Calculated properties

According to DFT-PBE, Bi$_{2}$ClO$_{4}$Sm [P4/mmm, #123] has a volume of 18 Å³/atom. Experiment gives it a volume of 16.90 Å³/atom (diffraction).

According to DFT (r2SCAN), PbPd [Pm$\bar{3}$m, #221] has a volume of 21 Å³/atom.

At the r²SCAN+U level, KV3O5 [P1] shows a calculated VBM–CBM gap of 0.9 eV.

According to r²SCAN+rVV10, AgBa$_{2}$GaO$_{4}$ [P4/mmm, #123] has a calculated VBM–CBM gap of 1.7 eV.

According to hybrid DFT (HSE06), CsCuSe$_{3}$Zn$_{2}$ [P4$_{2}$/mmc, #131] has a volume of 25 Å³/atom.

According to DFT (r2SCAN), Ca12Mg7 [Im-3] has a formation energy of 0.0 eV per atom.

According to DFT (r2SCAN), O$_{12}$Pb$_{3}$Tc$_{4}$ [P4/mmm, #123] has a magnetic moment of 0.0 μ_B/atom.

According to DFT (LDA), CoRuV$_{2}$ [Fm$\bar{3}$m, #225] has a formation energy of -0.1 eV per atom.

According to DFT (r2SCAN), chromic fluoride [Fd$\bar{3}$m, #227] has a crystal density of 2.76 g/cm³, an E$_{compound}$ − E$_{competing}$ phases of 18 meV per atom and an atomization energy per atom of 4.62 eV per atom. In experiments on CrF3 (R-3c), the cohesive energy is 4.35 eV per atom (heats of formation). In experiments on CrF3 (rhombohedral, R-3c), the density is 3.8 g/cm³.

At the DFT-PBE level, Be$_{2}$Li$_{10}$O$_{7}$ [P$\bar{1}$, #2] shows a volume of 8 Å³/atom.

According to DFT (r2SCAN), LuZn$_{3}$ [Cmcm, #63] has a formation energy of -0.3 eV per atom.

At the DFT (r2SCAN) level, CrLi$_{3}$N$_{2}$ [Ibam, #72] shows a volume of 9 Å³/atom.

At the DFT (r2SCAN) level, AcOBr [P4/nmm] shows a calculated VBM–CBM gap of 4.7 eV.

At the HSEsol level, BrCl$_{3}$Cs$_{2}$Zn [Pnma, #62] shows a magnetic moment of 0.0 μ_B/atom.

According to DFT (r2SCAN), In$_{3}$Pu [Pm$\bar{3}$m, #221] has a highest magnetic moment on any atom of 5.31 μ_B, a μ$_{0M}$ of 0.00 T, a spin polarization ratio at the Fermi energy (absolute value) of 0.0 % and an energy gain of the FM state over the most stable alternative spin configuration of -142 meV per magnetic atom.

According to r²SCAN+rVV10, GeO$_{6}$Pb$_{2}$Si [R$\bar{3}$, #148] has a formation energy of -2.0 eV per atom.

At the DFT (r2SCAN) level, Cu$_{2}$PbZr$_{2}$ [P4/mbm, #127] shows a volume of 19 Å³/atom.

At the DFT-PBEsol level, B$_{2}$CaRu$_{3}$ [P6/mmm, #191] shows a magnetic moment of 0.0 μ_B/atom.

According to r²SCAN+rVV10, CoTeI [P3m1] has a crystal density of 6.67 g/cm³, an E$_{compound}$ − E$_{competing}$ phases of 104 meV per atom and an atomization energy per atom of 3.10 eV per atom.

According to LDA against the same mixture, AsInY$_{2}$ [Cmcm, #63] (compare: mixture) has a ΔE$_{LDA}$ vs. competing-phase mixture of 25 meV per atom.

At the r²SCAN, at 0 K, by one route level, SiO2N [R3] shows a spontaneous polarization P$_{s}$ of 0.2 μC/cm².

At the r²SCAN+rVV10 level, CuH$_{2}$MnO$_{4}$ [Cm, #8] shows a formation energy of -1.4 eV per atom.

According to r²SCAN+rVV10, K2MoCl4 [P4/mmm] has a volume of 28 Å³/atom.

At the r²SCAN+U+rVV10 level, Cl$_{8}$FeOs [P2, #3] shows a calculated min. direct gap of 0.93 eV.

According to DFT (r2SCAN), CrBrCl [Pmn21] has a crystal density of 3.61 g/cm³, an E$_{compound}$ − E$_{competing}$ phases of 16 meV per atom and an atomization energy per atom of 3.23 eV per atom.

According to r²SCAN+rVV10, Br$_{4}$CuMn [P$\bar{4}$2c, #112] has a volume of 29 Å³/atom.

According to r²SCAN+rVV10, Rb$_2$LiTl$_2$Cl$_5$ [No. 83] has a calculated VBM–CBM gap of 4.1 eV.

At the DFT (r2SCAN) level, TlCoO2 [R32] shows a volume of 15 Å³/atom.

At the r²SCAN+rVV10 level, LiMnScSe$_{3}$ [P6$_{3}$22, #182] shows a maximum altermagnetic spin splitting of 0.47 eV, a mean altermagnetic spin-splitting energy ⟨ΔE⟩ of 0.102 eV and an E(lowest non-altermagnetic order) − E(lowest altermagnetic order) of 19.1 meV per magnetic atom.

At the DFT (r2SCAN) level, Fe$_{2}$MnS$_{4}$ [R3m, #160] shows a magnetic moment of 0.7 μ_B/atom.

At the r²SCAN+rVV10 level, 1T-CCl$_{2}$Sc$_{2}$ shows a crystal density of 3.18 g/cm³, an E$_{compound}$ − E$_{competing}$ phases of -59 meV per atom and an atomization energy per atom of 5.63 eV per atom.

According to DFT (r2SCAN), ScRh6P4 [P-6] has a volume of 14 Å³/atom.